Calculated properties

[PBEsol] SrSn3O4 (P-62c) (remark: without LO-TO splitting): highest zone-center phonon frequency = 628 cm-1
[HISS] B2 Ta1 (P6_3/mmc) (remark: without LO-TO splitting): highest zone-center phonon frequency = 932 cm-1
[HSE06] Al1 B1 Ga1 N3 (Imm2) (remark: without LO-TO splitting): highest zone-center phonon frequency = 998 cm-1
[r2SCAN] ordered Hg0.5Zn0.5S0.5Se0.5 (P3m1) (remark: without LO-TO splitting): highest zone-center phonon frequency = 273 cm-1
[LDA] NbAl (Fd-3m), on the lattice of WAl (remark: without LO-TO splitting): highest zone-center phonon frequency = 366 cm-1
[r2SCAN] ordered Zn0.5Cd0.5N6 (P1) (remark: without LO-TO splitting): highest zone-center phonon frequency = 2225 cm-1
[EAM (force field)] B2 AuMg, +0.75% biaxial strain in the (001) plane (remark: without LO-TO splitting): highest zone-center phonon frequency = 259 cm-1
[PET-MAD-S 1.6 (machine-learned potential)] La7In (Fm-3m) (remark: without LO-TO splitting): highest zone-center phonon frequency = 88 cm-1
[r2SCAN] Cl6 Cs1 In1 Pb1 (P312), -2.4% uniaxial strain along [11-20], other dimensions held (remark: without LO-TO splitting): highest zone-center phonon frequency = 265 cm-1
[PBEsol] V3Cr2W7 (Immm), +3.6% biaxial strain in the (100) plane (remark: without LO-TO splitting): highest zone-center phonon frequency = 296 cm-1
[AM05] TaNi2Al (Fm-3m) (remark: without LO-TO splitting): highest zone-center phonon frequency = 308 cm-1
[r2SCAN] Cd1 S2 Sn1 (R-3m) (remark: without LO-TO splitting): highest zone-center phonon frequency = 253 cm-1
[r2SCAN] N3 Y1 Zr2 (I4/mmm) (remark: without LO-TO splitting): highest zone-center phonon frequency = 499 cm-1
[PBEsol] Al4 Ge1 Ni1 (P4/mmm) (remark: without LO-TO splitting): highest zone-center phonon frequency = 356 cm-1
[PBEsol] TiIrRuGe (I-4m2), on the lattice of TiIrCoGe (remark: without LO-TO splitting): highest zone-center phonon frequency = 305 cm-1
[HSE06] Mg2 Zn1 Zr2 (I4/mmm) (remark: without LO-TO splitting): highest zone-center phonon frequency = 257 cm-1
[SevenNet-0 (machine-learned potential)] K2ScInO4 (P2/m) (remark: without LO-TO splitting): highest zone-center phonon frequency = 497 cm-1
[PBEsol] Ca2 N4 Sn1 Zr1 (P2/m) (remark: without LO-TO splitting): highest zone-center phonon frequency = 607 cm-1
[r2SCAN] In2 Ni1 (Fm-3m) (remark: without LO-TO splitting): highest zone-center phonon frequency = 178 cm-1
[HSE12s] In2 Ir2 Mg1 Y1 (P-3m1) (remark: without LO-TO splitting): highest zone-center phonon frequency = 257 cm-1
[rVV10] alpha-MoTe2, +1.5% shear strain between [1-100] and [0001] (remark: without LO-TO splitting): highest zone-center phonon frequency = 271 cm-1; vs lab value: unstrained MoTe2 (P63/mmc): highest zone-centre phonon = 290 cm⁻¹ (micro-Raman)
[r2SCAN] Cu1 Ir1 Zr1 (Cmcm), at 5 GPa (remark: without LO-TO splitting): highest zone-center phonon frequency = 240 cm-1
[r2SCAN] ordered Cd0.5Hg0.5S0.5Te0.5 (Cm), +1.2% shear strain between [010] and [001] (remark: without LO-TO splitting): highest zone-center phonon frequency = 272 cm-1
[r2SCAN+D3(BJ)] C5Sb4 (R3c) (remark: without LO-TO splitting): highest zone-center phonon frequency = 1189 cm-1
[HSE06+D3(BJ)] 1T-PtSe2 (P-3m1), +2.25% shear strain between [11-20] and [0001] (remark: doubtful: it relaxed to a cell whose proportions differ from the given one's by over 8%; without LO-TO splitting): highest zone-center phonon frequency = 242 cm-1
[HSEsol] Ga1 Pt2 Ti1 (P6_3/mmc) (remark: without LO-TO splitting): highest zone-center phonon frequency = 255 cm-1
[HSE06] Au1 K1 Na2 Se2 (Pnnm) (remark: without LO-TO splitting): highest zone-center phonon frequency = 236 cm-1
[AM05] Ba1 La1 N1 O1 (R3m) (remark: without LO-TO splitting): highest zone-center phonon frequency = 453 cm-1
[PET-OMat-S (machine-learned potential)] Ag1 Rh2 V1 (Ama2) (remark: without LO-TO splitting): highest zone-center phonon frequency = 232 cm-1
[PET-OMat-S (machine-learned potential)] C1 N3 Ti4 (Pmmm) (remark: without LO-TO splitting): highest zone-center phonon frequency = 654 cm-1
[PBEsol] Cd1 In1 Li1 Se3 (Cm), -1.2% biaxial strain in the (001) plane (remark: without LO-TO splitting): highest zone-center phonon frequency = 386 cm-1
[PBEsol] Al3 In4 P6 Sb1 (Cm), +3% shear strain between [001] and [010] (remark: without LO-TO splitting): highest zone-center phonon frequency = 426 cm-1